Calculated properties

Task: estimate the DFT-r2SCAN result for a two-dimensional (2D) nanosheet of Bi$_2$Te$_2$Se (space group R3m) (1-layer) (remark: doubtful).
Answer: ionization potential (IP) 5.55 eV

Q: What does PBE+D3(BJ) give for a neutral Ge vacancy (next to 3 Ge and 1 Zn) in ZnGe$_2$SiTe$_2$ (space group R3m) (24-atom simulation cell)?
A: The N(E) within ~0.4 eV of E$_F$ is 0.343 states/eV per atom.

Q: What does DFT (LDA) give for the (110) surface of rock-salt ScN (space group Fm-3m) (6.4 Å film)?
A: The ionization potential (IP) is 3.88 eV.

Q: What does PET-MAD-S 1.6+D3(BJ) (machine-learned potential) give for 2H-GaP?
A: The volume is 19.9 A^3/atom.
In experiments on GaP (F-43m), the volume is 20.24 Å³/atom (diffraction).

Task: estimate the DFT-PBE result for NiAgCu$_4$ (space group Cm).
Answer: shortest interatomic contact 2.536 Å

Task: estimate the r2SCAN+D3(BJ) result for BiSbSe$_2$Te (space group R3m).
Answer: a 4.171 Å and cell length c 29.75 Å
Experiment gives it a = 4.16, c = 29.41 Å (powder XRD of crushed crystals).

Task: estimate the PET-MAD-S 1.6+D3(BJ) (machine-learned potential) result for In$_5$GaSe$_6$ (space group Cm).
Answer: heat of formation -0.66 eV atom⁻¹

Q: What does DFT (LDA) give for AgInCuSn (100) (space group Pmn2$_1$) (4.1 Å thick) (remark: doubtful)?
A: The N(E) within ~0.2 eV of E$_F$ is 0.456 states/eV per atom.

Q: What does DFT-r2SCAN give for Li$_2$MgBi (space group P4/mmm) (remark: doubtful: the cell and its end members may not have kept one structure)?
A: The mixing energy relative to LiBi and LiMg in the P4/mmm structure is -162.0 meV/atom.

Task: estimate the RPBE result for a Ni atom occupying a Cr lattice site in VCr (space group Pm$\bar{3}$m) (on 1 of 16 sublattice sites).
Answer: N(E) within ~0.4 eV of E$_F$ 0.852 states/eV per atom

Q: What does DFT-r2SCAN give for an Ag atom occupying a Ni lattice site (next to 2 Al, 6 Ni and 6 Si) in CoNi$_4$Al$_2$Si$_3$ (space group Amm2) (doped with 12.5% silver)?
A: The N(E) within ~0.4 eV of E$_F$ is 0.354 states/eV per atom.

Q: What does PET-OMat-S (machine-learned potential) give for ordered Sn$_{0.5}$Ge$_{1.5}$Pb (space group I$\bar{4}$m2)?
A: The heat of formation is 0.19 eV atom⁻¹.